DFT results

the ordered AlAs0.25Sb0.75 (11-20) surface in P3m1 (10.6 Å film) was studied in HSEsol, where its calculated smallest valence-to-conduction band gap at the same k-point equals 1.874 eV.
the Sc2CrH6 (111) surface in Fm-3m (3.7 Å film) was studied in HISS, where its calculated smallest valence-to-conduction band gap at the same k-point equals 1.652 eV.
A sheet of PtTe2 in P63mc (1 layer) was studied in LDA (VWN), where its calculated smallest valence-to-conduction band gap at the same k-point equals 1.109 eV. In the lab, PtTe2 (1T monolayer, P-3m1) shows a band gap of 0.51 eV (monolayer, film, scanning tunneling spectroscopy).
Within HSE06+D3, a sheet of LaFI2 in P63/mmc (2 layers) is found to have a calculated smallest valence-to-conduction band gap at the same k-point of 3.796 eV.